When GeSi2N4 [Cc] (-3% uniaxial strain parallel to [001]) is calculated with GFN1-xTB (tight binding) (remark: doubtful), the hole mass (harmonic mean over directions) is 2.316 m_e.
When GeSi9 [Cm] (+1% uniaxial strain along [010]) is calculated with GFN1-xTB (tight binding), the hole mass (harmonic mean over directions) is 0.284 m_e, the energy relative to the unstrained cell is 0.828 meV/atom and the uniaxial stress, positive in tension is 1.182 GPa.
We ran r²SCAN+rVV10 on rhombohedral MoS2 (+2.4% uniaxial strain parallel to [11-20]) and found that its hole mass (harmonic mean over directions) is 0.693 m_e, its energy relative to the unstrained cell is 6.351 meV/atom and its uniaxial stress, positive in tension is 4.666 GPa. Experiment gives unstrained MoS2 (2H, P63/mmc) a hole mass of 0.8 m_e (in the basal plane, 20 K, ARPES).
When Sr2PbTiO6 [I4/m] is calculated with PBEsol (remark: doubtful), the hole mass (harmonic mean over directions) is 2.339 m_e.
When Rb2ScAgBr6 [Fm-3m] (+4.5% biaxial strain in the (111) plane) is calculated with rSCAN, the hole mass (harmonic mean over directions) is 0.741 m_e.
We ran PBEsol on Sr3ZrSn2O9 [Cmmm] (+2% biaxial strain parallel to (010)) (remark: doubtful) and found that its hole mass (harmonic mean over directions) is 1.177 m_e and its energy relative to the unstrained cell is 9.413 meV/atom.
When SCl [Aea2] is calculated with rev-vdW-DF2 (remark: doubtful), the hole mass (harmonic mean over directions) is 2.496 m_e.
We ran rev-vdW-DF2 on InAlP2 [P3m1] and found that its hole mass (harmonic mean over directions) is 0.292 m_e.